Simulation summary

## ZnHgPb2O6 (R3)
LDA results
bulk modulus K: 144 GPa

## ordered NiGe0.5Si0.5 (Pmc2_1)
r2SCAN results
cell parameter a: 3.371 angstrom
b: 5.709 angstrom
c lattice constant: 5.235 angstrom
mass density: 7.189 g/cm³
mean nearest-neighbour distance: 2.292 angstrom

## M'-LuTaO4, under biaxial strain of -2.4% in the (100) plane
PBEsol results
cell volume per atom: 11.3 A^3/atom
lab value: unstrained LuTaO4 (P2/c): volume = 11.92 Å³/atom (diffraction)

## TiRuW2N4 (Amm2)
r²SCAN+SOC results
formation energy per atom: -0.55 eV/atom

## CdIn2SiN4 (I-42m), at a pressure of 5 GPa
evGW@r²SCAN results
calculated min. direct gap: 2.320 eV

## Ir2TiAl4 (R-3m), fixed Ir2CuAl4 cell
PBEsol results
lowest zone-center optical phonon frequency (negative if imaginary): 89.07 1/cm

## V6PtIn (Pm-3)
PBEsol results
calculated bandgap energy: 0.00 eV

## MnCoSi2 (P4/mmm)
PBEsol+SOC results
DOS within ~0.4 eV of EF: 0.380 states/eV per atom

## CeIrSi3 (I4mm)
r2SCAN results
DOS within ~0.2 eV of EF: 0.468 states/eV per atom
spin polarization near EF: 35.58 %

## Rb2Na2SeTe (P4mm)
r2SCAN results
calculated bandgap energy: 2.45 eV

## HfTiSn2C4 (P3m1)
PBEsol results
formation energy per atom: 0.34 eV/atom

## Ba2Mg3Ga (R-3m)
PBEsol results
DOS within ~0.2 eV of EF: 0.826 states/eV per atom
ħω_p (directional average): 3.331 eV
ħω_p,ab: 3.203 eV
free-carrier plasma energy in the c direction: 3.573 eV
orientationally averaged ρλ figure of merit: 18.84 10⁻¹⁶ Ω m²
basal-plane ρλ: 20.57 10⁻¹⁶ Ω m²

## HgGeF6 (R-3)
r2SCAN results
cell volume per atom: 13.4 A^3/atom

## Fe2Co (I4/mmm), at a pressure of 12 GPa
HSE06 results
calculated bandgap energy: 0.00 eV

## ordered Sr0.5Ca0.5Cd (Amm2)
r2SCAN results
mass density: 4.471 g/cm³
mean nearest-neighbour distance: 3.183 angstrom
cell parameter a: 4.913 angstrom
b: 4.349 angstrom
c lattice constant: 12.26 angstrom
mean radius of the first coordination shell around the cadmium site: 3.265 angstrom

## NiAs-type BaO
r2SCAN results
G_Hill: 29.90 GPa
E_Hill: 79.17 GPa
second-order elastic constant C11: 114.9 GPa
second-order elastic constant C12: 65.97 GPa
second-order elastic constant C13: 35.91 GPa
lab value: BaO (rock salt, Fm-3m): shear modulus = 36.79 GPa (296 K, adiabatic, Hill average of single-crystal constants, ultrasonic pulse)